Calculated properties

At the HSE06 level, As_Ge in ordered Ge0.125Si0.875 (P2/c) (sublattice concentration 1/4) shows a calculated max. energy gap near E_F of 1.035 eV and a calculated occupied-unoccupied gap of 0.000 eV.

At the HSE06 level, Bi_Mg in MgSc2MoO6 (R3) (sublattice concentration 1/4) (remark: doubtful: the cell isn't fully relaxed) shows a calculated max. energy gap near E_F of 1.714 eV, a calculated occupied-unoccupied gap of 1.714 eV, a total spin moment per cell of 9 μ_B and a highest spin magnetic moment among all atomic sites of 1.857 μ_B.

According to r2SCAN, In14Ga2GeP15 (P1) has a calculated max. energy gap near E_F of 0.661 eV and a calculated occupied-unoccupied gap of 0.000 eV.

According to TASK, neutral Vac_Ti in TiSi4C5 (I-4) (supercell of 40 atoms) has a calculated max. energy gap near E_F of 0.850 eV and a calculated occupied-unoccupied gap of 0.850 eV.

At the LDA level, kesterite Cu2ZnGeS4 (I-4) shows a calculated max. energy gap near E_F of 0.606 eV and a calculated occupied-unoccupied gap of 0.606 eV. Experiment gives Cu2ZnGeS4 (I-4) a band gap of 2.25 eV (single crystal, spectroscopic ellipsometry at room temperature).

At the HSE06 level, Co substituting for Os in Li4OsH6 (R-3c) (1 in 4) shows a calculated max. energy gap near E_F of 2.441 eV, a calculated occupied-unoccupied gap of 0.000 eV, a total spin moment per cell of 1 μ_B and a highest spin magnetic moment among all atomic sites of 0.771 μ_B.

At the DD-RSH-CAM level, Ba_Y in beta-Y2Si2O7 (C2/m) (sublattice concentration 1/6) shows a calculated max. energy gap near E_F of 6.000 eV, a calculated occupied-unoccupied gap of 1.556 eV, a total spin moment per cell of 1 μ_B and a highest spin magnetic moment among all atomic sites of 0.370 μ_B.

According to DD-r²SCANH, Zn_Cu in sulvanite-type Cu3VTe4 (sublattice concentration 1/12) has a calculated max. energy gap near E_F of 0.416 eV, a calculated occupied-unoccupied gap of 0.416 eV, a total spin moment per cell of 1 μ_B and a highest spin magnetic moment among all atomic sites of 1.285 μ_B.

According to HSE06, Au_Mg (site 2 of 3) in Mg3MoO6 (R3) (dopant: Au, 8.33%) (remark: doubtful: the run may have ended in a false, metastable or unconverged electronic or spin state) has a calculated max. energy gap near E_F of 1.135 eV and a calculated occupied-unoccupied gap of 0.000 eV.

According to WC, Br_Cl (1-fold site) in H4Pb2CuO4Cl2 (P4mm) (sublattice concentration 1/4) (remark: doubtful) has a calculated max. energy gap near E_F of 1.243 eV.

At the TM level, neutral Vac_In in ordered In0.25Ga0.75Se (Pmm2) (supercell of 32 atoms) shows a calculated max. energy gap near E_F of 0.682 eV and a calculated occupied-unoccupied gap of 0.000 eV.

According to DD-r²SCANH, Mg3SSe2 (Cc) has a calculated max. energy gap near E_F of 4.795 eV and a calculated occupied-unoccupied gap of 4.795 eV.